Computed values

Formula; Space group; Method; Result; measured
TiCoRuAl; F-43m, #216; r²SCAN, quasi-harmonic to first order; "mean linear thermal expansion coefficient at room temperature from r2SCAN 6.9 ×10⁻⁶ K⁻¹; r²SCAN mean coefficient of linear thermal expansion (CLTE) between 300 and 1000 K 7.6 ×10⁻⁶ K⁻¹; r2SCAN-calculated mean Grüneisen constant at room temperature 1.57; r2SCAN thermal pressure coefficient at room temperature 4.39 MPa/K"; -
CaAs2O6; P-31m; r²SCAN, quasi-harmonic to first order; "mean linear thermal expansion coefficient at room temperature from r2SCAN 6.3 ×10⁻⁶ K⁻¹; r²SCAN mean coefficient of linear thermal expansion (CLTE) between 300 and 1000 K 7.9 ×10⁻⁶ K⁻¹; r2SCAN-calculated mean Grüneisen constant at room temperature 0.90; r2SCAN thermal pressure coefficient at room temperature 2.23 MPa/K; αa (300 K, r2SCAN) 5.4 ×10⁻⁶ K⁻¹; linear thermal expansion coefficient along the b axis at room temperature (r2SCAN) 5.4 ×10⁻⁶ K⁻¹"; -
Th2C2As; C2/c, #15; r²SCAN, quasi-harmonic to first order; "mean linear thermal expansion coefficient at room temperature from r2SCAN 6.3 ×10⁻⁶ K⁻¹; r²SCAN mean coefficient of linear thermal expansion (CLTE) between 300 and 1000 K 6.6 ×10⁻⁶ K⁻¹; r2SCAN-calculated mean Grüneisen constant at room temperature 1.18; r2SCAN thermal pressure coefficient at room temperature 1.98 MPa/K"; -
α-B6O; -; r²SCAN, quasi-harmonic to first order; "mean linear thermal expansion coefficient at room temperature from r2SCAN 2.6 ×10⁻⁶ K⁻¹; r²SCAN mean coefficient of linear thermal expansion (CLTE) between 300 and 1000 K 5.3 ×10⁻⁶ K⁻¹; r2SCAN-calculated mean Grüneisen constant at room temperature 0.76; r2SCAN thermal pressure coefficient at room temperature 1.75 MPa/K"; -
MgMoN2; P63/mmc; r²SCAN, quasi-harmonic to first order; "mean linear thermal expansion coefficient at room temperature from r2SCAN 5.5 ×10⁻⁶ K⁻¹; r²SCAN mean coefficient of linear thermal expansion (CLTE) between 300 and 1000 K 7.2 ×10⁻⁶ K⁻¹; r2SCAN-calculated mean Grüneisen constant at room temperature 1.46; r2SCAN thermal pressure coefficient at room temperature 4.24 MPa/K"; -
rock-salt YSb; Fm-3m; r²SCAN, quasi-harmonic to first order; "mean linear thermal expansion coefficient at room temperature from r2SCAN 10.1 ×10⁻⁶ K⁻¹; r²SCAN mean coefficient of linear thermal expansion (CLTE) between 300 and 1000 K 10.3 ×10⁻⁶ K⁻¹; r2SCAN-calculated mean Grüneisen constant at room temperature 1.42; r2SCAN thermal pressure coefficient at room temperature 1.90 MPa/K"; -
W2CoB2; Immm, #71; r²SCAN, quasi-harmonic to first order; "mean linear thermal expansion coefficient at room temperature from r2SCAN 5.5 ×10⁻⁶ K⁻¹; r²SCAN mean coefficient of linear thermal expansion (CLTE) between 300 and 1000 K 6.5 ×10⁻⁶ K⁻¹; r2SCAN-calculated mean Grüneisen constant at room temperature 1.81; r2SCAN thermal pressure coefficient at room temperature 5.82 MPa/K"; -
GaAl7O12; R-3, #148; r²SCAN, quasi-harmonic to first order; "mean linear thermal expansion coefficient at room temperature from r2SCAN 5.8 ×10⁻⁶ K⁻¹; r²SCAN mean coefficient of linear thermal expansion (CLTE) between 300 and 1000 K 7.8 ×10⁻⁶ K⁻¹; r2SCAN-calculated mean Grüneisen constant at room temperature 1.39; r2SCAN thermal pressure coefficient at room temperature 4.30 MPa/K"; -
Ba3Cr2MoO9; P63/mmc; r²SCAN, quasi-harmonic to first order; "mean linear thermal expansion coefficient at room temperature from r2SCAN 9.8 ×10⁻⁶ K⁻¹; r²SCAN mean coefficient of linear thermal expansion (CLTE) between 300 and 1000 K 11.0 ×10⁻⁶ K⁻¹; r2SCAN-calculated mean Grüneisen constant at room temperature 1.60; r2SCAN thermal pressure coefficient at room temperature 4.01 MPa/K"; -
Hg3Ga2S6; R3; r²SCAN+rVV10, quasi-harmonic to first order; "mean linear thermal expansion coefficient at room temperature from r2SCAN 8.2 ×10⁻⁶ K⁻¹; r²SCAN mean coefficient of linear thermal expansion (CLTE) between 300 and 1000 K 8.9 ×10⁻⁶ K⁻¹; r2SCAN-calculated mean Grüneisen constant at room temperature 0.63; r2SCAN thermal pressure coefficient at room temperature 1.00 MPa/K"; -
CuAlTeSe; Cc, #9; r²SCAN+rVV10, quasi-harmonic to first order; "mean linear thermal expansion coefficient at room temperature from r2SCAN 8.3 ×10⁻⁶ K⁻¹; r²SCAN mean coefficient of linear thermal expansion (CLTE) between 300 and 1000 K 8.9 ×10⁻⁶ K⁻¹; r2SCAN-calculated mean Grüneisen constant at room temperature 1.01; r2SCAN thermal pressure coefficient at room temperature 1.62 MPa/K"; -
CaCd2As2; P-3m1, #164; r²SCAN+rVV10, quasi-harmonic to first order; "mean linear thermal expansion coefficient at room temperature from r2SCAN 14.3 ×10⁻⁶ K⁻¹; r²SCAN mean coefficient of linear thermal expansion (CLTE) between 300 and 1000 K 14.7 ×10⁻⁶ K⁻¹; r2SCAN-calculated mean Grüneisen constant at room temperature 1.45; r2SCAN thermal pressure coefficient at room temperature 2.43 MPa/K"; -
Ca2OsH6; Fm-3m; r²SCAN, quasi-harmonic to first order; "mean linear thermal expansion coefficient at room temperature from r2SCAN 16.9 ×10⁻⁶ K⁻¹; r2SCAN-calculated mean Grüneisen constant at room temperature 1.53; r2SCAN thermal pressure coefficient at room temperature 2.96 MPa/K"; -
ScAlO3 perovskite; Pnma, #62; r²SCAN, quasi-harmonic to first order; "mean linear thermal expansion coefficient at room temperature from r2SCAN 7.2 ×10⁻⁶ K⁻¹; r²SCAN mean coefficient of linear thermal expansion (CLTE) between 300 and 1000 K 9.1 ×10⁻⁶ K⁻¹; r2SCAN-calculated mean Grüneisen constant at room temperature 1.53; r2SCAN thermal pressure coefficient at room temperature 4.74 MPa/K"; linear thermal expansion coefficient 9 10⁻⁶/K (283 to 1373 K, high-temperature X-ray powder diffraction)
HgPt3O6; Cmmm, #65; r²SCAN, quasi-harmonic to first order; "mean linear thermal expansion coefficient at room temperature from r2SCAN 5.0 ×10⁻⁶ K⁻¹; r²SCAN mean coefficient of linear thermal expansion (CLTE) between 300 and 1000 K 6.3 ×10⁻⁶ K⁻¹; r2SCAN-calculated mean Grüneisen constant at room temperature 1.21; r2SCAN thermal pressure coefficient at room temperature 3.13 MPa/K"; -